First-principles data

Task: estimate the HSE06 hybrid DFT result for TeO3 (tellurium trioxide) (Cmcm).
Answer: calculated band gap 2.66 eV
When TeO3 (VF3-type rhombohedral (phase I, beta-TeO3), R-3c) is measured, the band gap is 3.25 eV (powder).

Task: estimate the r2SCAN meta-GGA result for an ordered In0.5Al0.5N(320) slab (Pna21).
Answer: surface energy 1.93 J/m2

Q: What does QSGW with the vertex give for ordered Mg0.5Zn0.5O (P4/nmm)?
A: The band gap by QSGW with the vertex is 5.21 eV and the least direct gap by QSGW with the vertex is 6.36 eV.
Measurements on Mg0.5Zn0.5O (alloy) find a band gap of 4.5 eV (film, metastable solid solution). Measurements on Mg0.5Zn0.5O (alloy, P63mc) find a band gap of 4.5 eV (film).

Task: estimate the RPBE result for a Pd1 Rh7 Te1 Zn6(0001) slab (P3m1).
Answer: adsorption energy of H by RPBE -0.45 eV

Q: What does HSE06 hybrid DFT give for Hf1 S1 Te4 Y2 (Pnma)?
A: The calculated band gap is 1.25 eV.

Q: What does r2SCAN+rVV10 give for La1 Sc1 Se3 (Cmcm) (no spin)?
A: The density is 5.58 g/cm³ and the cohesive energy is 5.49 eV/atom.

Task: estimate the r2SCAN meta-GGA result for a double perovskite tricalcium tungstate(100) slab.
Answer: surface energy 1.15 J/m2

Q: What does r2SCAN+rVV10 give for P20 S3 (Pc)?
A: The shear modulus is 15 GPa and the Young's modulus is 39 GPa.

Task: estimate the r2SCAN meta-GGA result for C1 Pt2 V2 (P-3m1) (no spin).
Answer: calculated band gap 0.00 eV

Q: What does r2SCAN meta-GGA give for Hf2Sn (P63/mmc)?
A: The net magnetic moment is 0.00 μB/atom.

Task: estimate the r2SCAN meta-GGA result for Ba6 O37 V12 (P1).
Answer: volume 15.5 Å³/atom

Task: estimate the the study of adsorption in HSE06+D4 (starting from r2SCAN's structures) result for a C1 Nb1 Sn1 Ta1(0001) slab (P-3m1).
Answer: adsorption energy of H by HSE06+D4 0.04 eV

Q: What does r2SCAN+rVV10 give for Cd3 Cu8 Eu1 Ge4 Se12 Te4 (Pm)?
A: The formation energy is -0.42 eV/atom.

Q: What does HSE06 hybrid DFT give for Li1 Mg1 Mn1 O12 V6 (Imma) (remark: the magnetic order is undecided)?
A: The net magnetic moment is 0.29 μB/atom.

Q: What does r2SCAN meta-GGA give for BaAl2ThO6 (P-1)?
A: The volume is 15.6 Å³/atom.

Task: estimate the r2SCAN meta-GGA result for InZrF7 (P21/c).
Answer: formation energy -3.48 eV/atom